Calculated properties

Within PET-OMat-S (machine-learned potential), CoPtGeSi (P2₁, #4) is found to have a bulk modulus B of 157 GPa.

AlGa3Sb4 (P-43m) was studied in GGA-PBEsol, where its bulk modulus B equals 53 GPa.

Within PET-OMAD-S (machine-learned potential), gallium(III) antimonide is found to have a bulk modulus B of 48 GPa. In experiments on GaSb (F-43m), the bulk modulus is 57 GPa (zincblende).

Within PET-OMat-S (machine-learned potential), HfTi₃Si₈ (C222, #21) is found to have a bulk modulus B of 135 GPa.

Within MACE-MPA-0 (machine-learned potential), MgCd₂Se₂S (P2₁, #4) is found to have a bulk modulus B of 44 GPa.

Within PBEsol+D3(BJ), Zn₂PBr (P3m1, #156) is found to have a bulk modulus B of 47 GPa.

Li₃Mg (Fm3̄m, #225) was studied in MEAM (force field), where its bulk modulus B equals 16 GPa.

ZrTiNbN₃ (Imm2, #44) was studied in PET-OMAD-S (machine-learned potential), where its bulk modulus B equals 262 GPa.

IrCo₃Ni₂ (P3̄m1, #164) was studied in PET-OMat-S (machine-learned potential), where its bulk modulus B equals 219 GPa.

Within MACE-MPA-0 (machine-learned potential), In₅P₄As (I4̄m2, #119) is found to have a bulk modulus B of 66 GPa.

Within SevenNet-l3i5+D3(BJ) (machine-learned potential), MgGeO3 (C2/m) is found to have a bulk modulus B of 136 GPa. In experiments on MgGeO3 (ilmenite, R-3), the bulk modulus is 195 GPa.

Within GFN1-xTB (tight binding), Ge₃C₅ (P4̄3m, #215) is found to have a bulk modulus B of 215 GPa.

Within PET-MAD-S 1.6 (machine-learned potential), Cd₂Zn₈S₈TeSe (Pm, #6) is found to have a bulk modulus B of 66 GPa.

ZrScAg₃Hg₃ (Pm, #6) was studied in MACE-MPA-0 (machine-learned potential), where its bulk modulus B equals 69 GPa.

Within r²SCAN, LuGaO3 (R3c) is found to have a bulk modulus B of 162 GPa.

Within MACE-MPA-0 (machine-learned potential), yttrium orthoniobate (P2₁, #4) is found to have a bulk modulus B of 129 GPa.

Within SevenNet-l3i5 (machine-learned potential), In₂Ga₄PSb₄As (Pm, #6) is found to have a bulk modulus B of 41 GPa.

MgCdGa₄O₈ (F4̄3m, #216) was studied in SevenNet-l3i5 (machine-learned potential), where its bulk modulus B equals 160 GPa.

Within GGA-PBEsol, LaSc₃ (Pm3̄m, #221) is found to have a bulk modulus B of 46 GPa.

Within MACE-MPA-0 (machine-learned potential), K₃NaBa₂Sn₂O₈ (P1, #1) is found to have a bulk modulus B of 45 GPa.

SnIrO₄ (I4₁md, #109) was studied in GGA-PBEsol, where its bulk modulus B equals 235 GPa.

Ga4Al2P5N (C2) was studied in PET-OMAD-S+D3(BJ) (machine-learned potential), where its bulk modulus B equals 96 GPa.

Within GGA-PBE, Cd₆S₄TeSe (C222, #21) is found to have a bulk modulus B of 48 GPa.

Within r²SCAN, Ru₂CoCuAl₈ (P4/mmm, #123) is found to have a bulk modulus B of 128 GPa.